Computed values

We ran DFT (PBE) on Na2SrSn4 (C2/c) and found that its volume is 30.9 Å³ per atom. Experiment gives Na2SrSn4 (C2/c) a volume of 30.15 Å³/atom (293 K, diffraction).
We ran DFT (r2SCAN) on Gd3 Hg2 Na3 O8 (C2/m) and found that its volume is 15.2 Å³ per atom.